Computed values

At the r2SCAN level, RuRh [Pmma] shows a lattice constant a of 4.289 Å, a lattice constant b of 2.700 Å, a lattice constant c of 4.695 Å, a density of 12.46 g/cm³ and a mean distance to the nearest neighbour of 2.637 Å.

According to r2SCAN, Zr2W2C3 [R-3m] has a lattice constant a of 3.161 Å, a lattice constant c of 30.73 Å, a density of 10.98 g/cm³ and a mean distance to the nearest neighbour of 2.199 Å.

As measured, unstrained Ti2Rh (MoSi2 type, I4/mmm) has a = 3.078, c = 9.882 Å. As measured, unstrained Ti2Rh (phase not stated) has a density of 6.76 g/cm³. At the r2SCAN level, intermetallic Ti2Rh [I4/mmm] (ε_[001] = -3%, uniaxial) shows a lattice constant a of 3.076 Å, a lattice constant c of 9.512 Å, a density of 7.328 g/cm³, a mean distance to the nearest neighbour of 2.666 Å, a shortest distance from Ti to its first shell of neighbours of 2.666 Å and a longest distance from Ti to its first shell of neighbours of 3.215 Å.

Experiment gives ScCo3B2 (P6/mmm) a = 4.889, c = 2.977 Å (diffraction). According to r2SCAN, the scandium cobalt boride ScCo3B2 [P6/mmm] has a lattice constant a of 4.880 Å, a lattice constant c of 2.916 Å, a density of 6.721 g/cm³, a mean distance to the nearest neighbour of 2.159 Å, a shortest distance from Co to its first shell of neighbours of 2.027 Å and a longest distance from Co to its first shell of neighbours of 2.027 Å.

In experiments on SiC (phase not stated), the density is 3.21 g/cm³ (300 K). At the r²SCAN+rVV10 level, carborundum [P-6m2] shows a lattice constant a of 3.079 Å, a lattice constant c of 6.827 Å, a density of 2.376 g/cm³, a mean distance to the nearest neighbour of 1.778 Å, a shortest distance from Si to its first shell of neighbours of 1.778 Å and a longest distance from Si to its first shell of neighbours of 1.778 Å.

At the r2SCAN level, SiGe [P3m1] shows a lattice constant a of 3.914 Å, a lattice constant c of 16.05 Å, a density of 3.925 g/cm³, a mean distance to the nearest neighbour of 2.399 Å, a shortest distance from Si to its first shell of neighbours of 2.398 Å and a longest distance from Si to its first shell of neighbours of 2.417 Å.

According to r2SCAN, YLu3S8 [P1] has a lattice constant a of 4.851 Å, a lattice constant b of 7.648 Å, a lattice constant c of 8.350 Å, a density of 5.487 g/cm³ and a mean distance to the nearest neighbour of 2.483 Å.

According to r2SCAN, CsLaS2 [R3m] has a lattice constant a of 4.319 Å, a lattice constant c of 24.49 Å, a density of 4.230 g/cm³, a mean distance to the nearest neighbour of 3.075 Å and a mean distance from La to its 6 nearest neighbours of 2.926 Å.

According to HSE06, Al3GaBAs5 [R3m] has a lattice constant a of 3.898 Å, a lattice constant c of 48.08 Å, a density of 4.220 g/cm³, a mean distance to the nearest neighbour of 2.338 Å, a shortest distance from Ga to its first shell of neighbours of 2.414 Å and a longest distance from Ga to its first shell of neighbours of 2.445 Å.

At the r²SCAN+D3(BJ) level, SnHf2S4Se2 [Cm] shows a lattice constant a of 13.79 Å, a lattice constant b of 3.677 Å, a lattice constant c of 8.813 Å, a density of 5.873 g/cm³, a mean distance to the nearest neighbour of 2.550 Å and a β of the conventional cell of 105.4 °.

According to r2SCAN, ZrNaRb2OF5 [I4mm] has a lattice constant a of 6.133 Å, a lattice constant c of 8.763 Å, a density of 3.991 g/cm³ and a mean distance to the nearest neighbour of 2.251 Å.

According to HSE06, MgTlO6I [P312] has a lattice constant a of 5.166 Å, a lattice constant c of 4.683 Å, a density of 6.928 g/cm³, a mean distance to the nearest neighbour of 1.936 Å, a shortest distance from O to its first shell of neighbours of 1.872 Å and a longest distance from O to its first shell of neighbours of 2.043 Å.

According to r2SCAN, Ga2AlN3 [I-4m2] (-1.6% uniaxial strain along [110]) has a lattice constant a of 3.139 Å, a lattice constant c of 13.43 Å, a density of 5.230 g/cm³, a mean distance to the nearest neighbour of 1.918 Å, a shortest distance from N to its first shell of neighbours of 1.892 Å and a longest distance from N to its first shell of neighbours of 1.950 Å.

According to r2SCAN, Ti3W2Al [P4/mmm] has a lattice constant a of 3.228 Å, a lattice constant c of 9.257 Å, a density of 9.264 g/cm³, a mean distance to the nearest neighbour of 2.716 Å and a mean distance from W to its 14 nearest neighbours of 2.928 Å.

At the r²SCAN+rVV10 level, W4Se5Te3 [P3m1] shows a lattice constant a of 3.384 Å, a lattice constant c of 27.13 Å, a density of 9.337 g/cm³, a mean distance to the nearest neighbour of 2.598 Å, a shortest distance from W to its first shell of neighbours of 2.540 Å and a longest distance from W to its first shell of neighbours of 2.706 Å.

At the PBEsol level, the gadolinium copper oxide GdCuO2 [P6_3/mmc] (P = 3 GPa) shows a lattice constant a of 3.554 Å, a lattice constant c of 11.21 Å, a density of 6.849 g/cm³, a mean distance to the nearest neighbour of 1.911 Å, a shortest distance from Cu to its first shell of neighbours of 1.785 Å and a longest distance from Cu to its first shell of neighbours of 1.785 Å.

According to r2SCAN, the tantalum telluride TaTe [P-6m2] has a lattice constant a of 3.663 Å, a lattice constant c of 3.683 Å, a density of 11.97 g/cm³, a mean distance to the nearest neighbour of 2.804 Å and a mean distance from Ta to its 6 nearest neighbours of 2.804 Å.

At the PBEsol level, the cadmium mercury selenide CdHg4Se5 [I-4m2] shows a lattice constant a of 4.338 Å, a lattice constant c of 30.50 Å, a density of 7.577 g/cm³ and a mean distance to the nearest neighbour of 2.649 Å.

At the r2SCAN level, CoNi3Cu2Sn2 [Fmmm] (at 6 GPa) shows a lattice constant a of 7.009 Å, a lattice constant b of 7.518 Å, a lattice constant c of 7.566 Å, a density of 9.989 g/cm³, a mean distance to the nearest neighbour of 2.570 Å and a shortest distance from Ni to its first shell of neighbours of 2.570 Å.

At the r2SCAN level, the sodium lanthanum ruthenium hydride NaLaRuH6 [F-43m] shows a lattice constant a of 7.292 Å, a density of 4.608 g/cm³, a mean distance to the nearest neighbour of 1.900 Å, a shortest distance from Na to its first shell of neighbours of 2.581 Å and a longest distance from Na to its first shell of neighbours of 2.581 Å.

According to r2SCAN, Na2CsSbSeS3 [Cm] has a lattice constant a of 8.975 Å, a lattice constant b of 10.35 Å, a lattice constant c of 6.916 Å, a density of 3.194 g/cm³, a mean distance to the nearest neighbour of 2.630 Å and a β of the conventional cell of 129.6 °.

According to r2SCAN, intermetallic WNi3 [Pm-3n] has a lattice constant a of 4.549 Å, a density of 12.70 g/cm³ and a mean distance to the nearest neighbour of 2.342 Å.

According to r2SCAN, Al2GaBN4 [I-4] has a lattice constant a of 4.230 Å, a lattice constant c of 8.385 Å, a density of 4.217 g/cm³, a mean distance to the nearest neighbour of 1.730 Å, a shortest distance from Ga to its first shell of neighbours of 1.932 Å and a longest distance from Ga to its first shell of neighbours of 1.932 Å.

According to r2SCAN, Sn2Pb3S2Se3 [R3m] has a lattice constant a of 4.266 Å, a lattice constant c of 52.26 Å and a density of 7.015 g/cm³.